{"formula": "Au3Sn6BiSb2", "sg": "C2/m", "case": "-1.5% uniaxial strain along [001]", "xc": "r²SCAN", "remark": "without LO-TO splitting", "ω_max(Γ) [cm⁻¹]": 125}
{"formula": "InPtRu2", "sg": "I4/mmm", "xc": "PET-MAD-S 1.6 (machine-learned potential)", "remark": "without LO-TO splitting", "ω_max(Γ) [cm⁻¹]": 230}
{"formula": "chalcopyrite copper indium diselenide", "case": "under biaxial strain of +1.6% in the (110) plane", "experiment": "unstrained CuInSe2 (I-42d): highest zone-centre phonon 212 cm⁻¹ (unpolarised far-infrared reflectivity)", "xc": "PET-OMat-S (machine-learned potential)", "remark": "without LO-TO splitting", "ω_max(Γ) [cm⁻¹]": 192}
{"formula": "AlGa3PSb3", "sg": "R3m", "xc": "GGA-PBEsol", "remark": "without LO-TO splitting", "ω_max(Γ) [cm⁻¹]": 415}
{"formula": "M'-YTaO4", "sg": "P2/c", "case": "-2% biaxial strain in the (100) plane", "experiment": "unstrained YTaO4 (M' (modified monoclinic), P2/c): highest zone-centre phonon 818 cm⁻¹ (powder, Raman-active modes only, Raman spectroscopy)", "xc": "GGA-PBEsol", "remark": "without LO-TO splitting", "ω_max(Γ) [cm⁻¹]": 805}
{"formula": "zincblende magnesium telluride", "experiment": "MgTe (phase not stated): zone-centre TO phonon 235 cm⁻¹ (300 K, Raman spectroscopy)", "xc": "PET-OMAD-S (machine-learned potential)", "remark": "without LO-TO splitting", "ω_max(Γ) [cm⁻¹]": 236}
{"formula": "MgCdS2", "sg": "Pmn2_1", "case": "under uniaxial strain of -1.2% in the [001] direction", "xc": "r2SCAN+D3(BJ)-ATM", "remark": "without LO-TO splitting", "ω_max(Γ) [cm⁻¹]": 359}
{"formula": "CuAu-ordered copper aluminum diselenide", "xc": "PET-OMAD-S (machine-learned potential)", "remark": "without LO-TO splitting", "ω_max(Γ) [cm⁻¹]": 381}
{"formula": "hcp Au", "sg": "P63/mmc", "case": "+0.5% uniaxial strain along [11-20]", "xc": "r²SCAN", "remark": "without LO-TO splitting", "ω_max(Γ) [cm⁻¹]": 134}
{"formula": "Sc4HgSb4S", "sg": "R3m", "xc": "PET-OMat-S (machine-learned potential)", "remark": "without LO-TO splitting", "ω_max(Γ) [cm⁻¹]": 367}
{"formula": "HfGeS2", "sg": "R-3m", "xc": "rev-vdW-DF2", "remark": "without LO-TO splitting", "ω_max(Γ) [cm⁻¹]": 350}
{"formula": "Cu5La", "sg": "F-43m", "xc": "SOGGA", "remark": "without LO-TO splitting", "ω_max(Γ) [cm⁻¹]": 287}
{"formula": "Cd2SiO4", "sg": "C2/m", "xc": "GGA-PBEsol", "remark": "without LO-TO splitting", "ω_max(Γ) [cm⁻¹]": 766}
{"formula": "SnNi2Rh", "sg": "P4/mmm", "xc": "GGA-PBEsol", "remark": "without LO-TO splitting", "ω_max(Γ) [cm⁻¹]": 255}
{"formula": "RbCsO2", "sg": "Imm2", "xc": "GGA-PBEsol", "remark": "without LO-TO splitting", "ω_max(Γ) [cm⁻¹]": 836}
{"formula": "ZrMgBaSe4", "sg": "P4/nbm", "xc": "PET-OMAD-S+D3(BJ) (machine-learned potential)", "remark": "without LO-TO splitting", "ω_max(Γ) [cm⁻¹]": 351}